Within r2SCAN+rVV10, a (151) slab of Bi$_{2}$Ag$_{2}$La in Cmcm, no. 63 is found to have a surface energy of 0.8 J m⁻².
Within DFT (LDA), a (11-1) slab of Al$_{3}$YN$_{4}$ in Cm, no. 8 is found to have a surface energy of 1.6 J m⁻².
Within r2SCAN+rVV10, pyrite-type GeN2 in Pa-3 is found to have a net magnetization of 0.0 μB per atom.
Within r2SCANh, SnGa$_{24}$Si$_{5}$O$_{48}$ in P2/m, no. 10 is found to have a calculated fundamental gap including spin–orbit effects of 4.27 eV, a density of 5.46 g/cm3 and an energy relative to competing phases of 59 meV per atom.
A (10-11) slab of Al$_{3}$Fe$_{14}$Dy$_{2}$ in R-3m, no. 166 was studied in BEEF-vdW, on RPBE's structures, where its E$_{ads}$(H) from BEEF-vdW equals -0.65 eV, its E$_{ads}$(S) from BEEF-vdW equals -2.98 eV and its hydrogen adsorption energy minus sulfur adsorption energy with the BEEF-vdW functional equals 2.33 eV.
Bi$_{4}$Ti in P4/mcc, no. 124 was studied in r2SCAN+rVV10, where its elongation of the Wulff shape equals 1.91, its flatness of the Wulff polyhedron equals 1, its Wulff area fraction of the main facet family equals 29 %, its Wulff-averaged surface energy equals 0.49 J m⁻², its formation energy of a 5-nanometer particle equals 0.064 eV per atom and its equilibrium morphology sphericity equals 0.91.
Ag$_{6}$GeO$_{8}$S in I4$_{1}$/amd, no. 141 was studied in DFT-HSE06, where its calculated minimum direct energy gap equals 0.79 eV.
Within r2SCAN+rVV10, a (001) slab of MoSc$_{2}$O$_{6}$ in P4$_{2}$/mnm, no. 136 (against: CdTe) is found to have an ionisation potential from a semi-local functional of 4.64 eV and an electron affinity at the semilocal level of 2.50 eV.
AlCoFe$_{2}$ in Immm, no. 71 was studied in DFT-r2SCAN, where its density equals 6.92 g/cm3, its energy relative to competing phases equals 51 meV per atom, its cohesive energy per atom equals 4.65 eV per atom and its DOS at the Fermi level equals 0.57 per eV per atom.
Within DFT-r2SCAN, AgSr$_{3}$O$_{4}$ in Pm-3m, no. 221 is found to have a volume of 16 Å³/atom.
The (11-1) surface of ScRe2O6 in P21/c was studied in the study of a molecule's splitting in DFT (r2SCAN, on a path from the gas that only a learned potential relaxed) (remark: on (11−1)), where its r2SCAN activation energy for H$_{2}$ dissociation from the gas phase equals 0 eV.
alpha′-Ga$_{2}$S$_{3}$ in Cc, no. 9 was studied in DD-r2SCANH with spin-orbit coupling, where its calculated band-gap energy equals 3.6 eV. In the lab, it shows a band gap of 3.2 eV.
Within DFT-r2SCAN, a (211) slab of Rh$_{7}$Sc$_{4}$Ge$_{6}$ in Im-3m, no. 229 is found to have a vacuum work function of 4.2 eV.
Ti$_{4}$Ca$_{3}$SrO$_{12}$ in Pm, no. 6 was studied in DFT-r2SCAN, where its K$_{0}$ equals 158 GPa.
The point defect Si$_{i}$ in HfZnN$_{2}$ in P3m1, no. 156 was studied in r2SCAN, against HSE06's band edges, where its donor ionization energy ΔE$_{D}$ from the conduction band edge equals 0.63 eV and its energy separation between the deepest defect level and the nearest band edge equals 0.83 eV.
Ca3GaN3 in P63/m was studied in DFT-HSE06, where its calculated minimum direct energy gap equals 2.14 eV and its calculated fundamental gap including spin–orbit effects equals 1.86 eV.
Within DFT-HSE06, MoO$_{5}$S in P-1, no. 2 is found to have a max. atomic moment of 1.45 Bohr magnetons, a μ_0M_s of 0.00 T and an E(lowest non-FM order) − E(FM) of -8 meV per magnetic atom.
Mo$_{2}$HfO$_{8}$ in P2$_{1}$3, no. 198 was studied in DFT-r2SCAN, where its volume equals 17 Å³/atom.
BiSc2O2 in I4/mmm was studied in r2SCAN+rVV10, where its net magnetization equals 0.0 μB per atom.
Within r2SCAN+rVV10, the (001) surface of ScInS3 in I41/amd is found to have an E$_{vac}$ − E$_{VBM}$ of 6.1 eV.
Within DFT-r2SCAN, Ti$_{5}$Ga$_{2}$N$_{3}$ in R-3m, no. 166 is found to have a net magnetization of 0.0 μB per atom.
Ti$_{2}$Sc$_{2}$O$_{7}$ in C2/m, no. 12 was studied in r2SCAN+rVV10, where its net magnetization equals 0.0 μB per atom.
Within r2SCAN+rVV10, VScSi in P4/nmm, no. 129 (NM calculation) is found to have a density of 4.17 g/cm3, a cohesive energy per atom of 5.34 eV per atom and a DOS at the Fermi level of 1.331 per eV per atom.
Within DFT-r2SCAN, TmCuS2 in Pnma is found to have a volume of 20 Å³/atom. As measured, TmCuS2 (Pnma) has a volume of 20.40 Å³/atom (diffraction).